Calculated properties

Task: estimate the r²SCAN+U result for PbUF₆ (Cmme).
Answer: V/N 16.1 Å3/atom

Q: What does r2SCAN give for Ti₂Co₆C (Fm3̄m)?
A: The V/N is 10.6 Å3/atom.

Q: What does r2SCAN give for YMn₆AlGe₅ (P6̄m2)?
A: The V/N is 15.2 Å3/atom.

Q: What does r2SCAN give for VCr₂Ga₂ (C2/m)?
A: The V/N is 14.5 Å3/atom.

Task: estimate the r2SCAN result for Ca₃Rh₇Zn₂ (R3̄m).
Answer: V/N 17.1 Å3/atom

Q: What does r²SCAN+rVV10 give for C₁₆H₁₅N₃S₂ (P1̄)?
A: The V/N is 10.1 Å3/atom.

Task: estimate the r²SCAN+U result for KCeO₂ (R3̄m).
Answer: V/N 18.0 Å3/atom

Q: What does r²SCAN+U give for RbMg4Mn6O15 (Im-3m)?
A: The V/N is 11.0 Å3/atom.

Task: estimate the r2SCAN result for NaSr2AcF8 (Pmmm).
Answer: V/N 16.5 Å3/atom

Task: estimate the r²SCAN+U result for K₄CaPu₃O₁₂ (Im3̄m).
Answer: V/N 15.4 Å3/atom

Task: estimate the r2SCAN result for TaV₄Sb₄ (I4/m).
Answer: V/N 19.9 Å3/atom

Task: estimate the r2SCAN result for MnPd₅Ga (P4/mmm).
Answer: V/N 15.6 Å3/atom

Task: estimate the r²SCAN+rVV10 result for Rb₃Y₃NpSe₈ (R3̄m).
Answer: V/N 32.0 Å3/atom

Q: What does r²SCAN+U give for NpV₂O₆ (C2/m)?
A: The V/N is 11.7 Å3/atom.

Q: What does r2SCAN give for Y2NiRuAl (Imm2)?
A: The V/N is 19.4 Å3/atom.

Q: What does r²SCAN+rVV10 give for C₄H₁₃GaN₂ (P1̄)?
A: The V/N is 8.7 Å3/atom.
As measured, C4H13GaN2 (P-1) has a volume of 9.65 Å³/atom (213 K, diffraction).

Task: estimate the r²SCAN+rVV10 result for C₁₀H₆N₂O₄S₂ (P2₁/c).
Answer: V/N 11.0 Å3/atom
Measurements on it find a volume of 11.78 Å³/atom (293 K, diffraction).

Task: estimate the r²SCAN+U result for BaFe₂O₄ (P6₃22).
Answer: V/N 16.3 Å3/atom
When BaFe2O4 (Cmc21) is measured, the volume is 15.47 Å³/atom (diffraction).

Q: What does r2SCAN give for Mo₄ZnAlC₂ (P6̄m2)?
A: The V/N is 13.2 Å3/atom.

Task: estimate the r2SCAN result for ZrFe₂GeC (Cmcm).
Answer: V/N 13.2 Å3/atom

Q: What does r2SCAN give for Gd₂Au₂Sn (P4/mbm)?
A: The V/N is 24.0 Å3/atom.

Task: estimate the r²SCAN+rVV10 result for C₆H₁₆Cu₂N₂O₁₂ (P1̄).
Answer: V/N 8.7 Å3/atom
Experimentally, it has a volume of 9.22 Å³/atom (293 K, diffraction).

Task: estimate the r2SCAN result for HfCu (P4/nmm).
Answer: V/N 16.7 Å3/atom

Q: What does r2SCAN give for RbCaIrH₆ (F4̄3m)?
A: The V/N is 12.8 Å3/atom.

Task: estimate the r2SCAN result for Au₈ZnSn₂ (C2/m).
Answer: V/N 19.3 Å3/atom

Task: estimate the r2SCAN result for KNpF6 (Fm-3m).
Answer: V/N 26.1 Å3/atom

Task: estimate the r²SCAN+U result for CrCl2 (P21/c).
Answer: V/N 23.5 Å3/atom
Measurements on CrCl2 (Pnnm) find a volume of 22.88 Å³/atom (diffraction).

Q: What does r2SCAN give for V₄Al₂₃ (P6₃/mmc)?
A: The V/N is 15.8 Å3/atom.

Task: estimate the r2SCAN result for Li2Tl2IrO6 (C2/m).
Answer: V/N 13.0 Å3/atom

Task: estimate the r²SCAN+rVV10 result for PuCl₄F (I4/m).
Answer: V/N 26.7 Å3/atom

Task: estimate the r2SCAN result for Pt₄AlSi (P4/mmm).
Answer: V/N 15.6 Å3/atom

Q: What does r2SCAN give for LiF3 (R-3m)?
A: The V/N is 10.8 Å3/atom.